Within DFT-LDA, TaRh (P2/m) (remark: doubtful: it includes the strain energy of another functional's geometry) is found to have a formation energy of -0.5 eV/atom. Zn4SSe2Te (Pmm2) (+3.6% shear strain between [100] and [010]) was studied in HSE, where its softest optical mode frequency at q = 0 (negative if unstable) equals 52.97 cm⁻¹. Within SCAN, magnesium cadmium zinc oxide (Mg₂CdZnO₄) (P4̄m2, No. 115) is found to have a cell volume per atom of 13 Å^3/atom. barium platinum silicide (BaPtSi₃) (I4mm, No. 107) was studied in r²SCAN+SOC, where its cell volume per atom equals 20 Å^3/atom. Within r²SCAN, magnesium gallium selenide (P4̄2m, No. 111) is found to have a formation energy of -0.9 eV/atom. Within r²SCAN+SOC, barium zinc germanide (BaZnGe) (P4/nmm, No. 129) is found to have a DOS within ~0.4 eV of EF of 0.181 states/eV per atom. plumbic oxide (Pnnm, No. 58) was studied in GGA-PBEsol, where its cell volume per atom equals 14 Å^3/atom. When PbO2 (P42/mnm) is measured, the volume is 13.88 Å³/atom (diffraction). cesium rubidium sulfide (CsRbS) (P4₂/mmc, No. 131) was studied in evGW0@r²SCAN, where its calculated minimum vertical band gap equals 3.635 eV. Within B3LYP+SOC, In2Ge2O7 (C2/m) (on the lattice of Y2Ge2O7) is found to have a calculated VBM–CBM gap of 3.3 eV. When unstrained In2Ge2O7 (C2/m) is measured, the band gap is 4.43 eV. beryllium zinc telluride (BeZnTe₂) (P4̄m2, No. 115) was studied in evGW@r²SCAN, where its calculated VBM–CBM gap equals 2.8 eV. Within HSE06+BSE, Ca₃Al₃Si₂TaO₁₄ (P321, No. 150) is found to have a binding energy Eb of the lowest-energy direct exciton of 1.631 eV, an optical gap (lowest bright exciton) of 4.894 eV and a BSE refractive index at 589 nm of 1.847. Within r²SCAN, TiP-type ZrAs (P63/mmc) (at 5 GPa) is found to have a length of lattice vector a of 3.778 angstrom, a c-axis length of 12.78 angstrom, a volumetric mass density of 6.987 g/cc, an average nearest-neighbor distance of 2.674 angstrom, a smallest first-neighbour distance of zirconium of 2.643 angstrom and a longest Zr–X distance (X = first-shell neighbor) of 2.767 angstrom. When ZrAs (hexagonal, P63/mmc) at ambient pressure is measured, a = 3.8, c = 12.87 Å. Within GGA-PBEsol, ordered Ba₀.₂₅Sr₀.₇₅Si₂ (R32, No. 155) is found to have a G_Hill of 33.85 GPa, a Hill-averaged Young's modulus of 85.88 GPa, a Γ-point frequency of the computational cell's topmost phonon branch of 411.9 cm⁻¹, a ΔH_mix relative to BaSi₂ (P4332) and SrSi₂ (P4332) of 0.967 meV/atom, a Hill-averaged Poisson ratio of 0.269 and a longitudinal acoustic velocity (polycrystalline average) of 5.367 km s⁻¹. Within optB88-vdW, In₄GaAs₃Sb₂ (R3m, No. 160) (under biaxial strain of +1.5% in the (112̄0) plane) is found to have a total energy per atom referenced to zero strain of 3.421 meV/atom and a mean biaxial stress (tension positive) of 1.126 GPa. Within GFN1-xTB (tight binding), Al₄GaP₄As (Imm2, No. 44) is found to have a softest optical mode frequency at q = 0 (negative if unstable) of 66.50 cm⁻¹. Within HSE, MgCd₃SSe₃ (R3m, No. 160) (under biaxial strain of +1% in the (0001) plane) (remark: without LO-TO splitting) is found to have a highest optical phonon frequency at Γ of 303 cm⁻¹.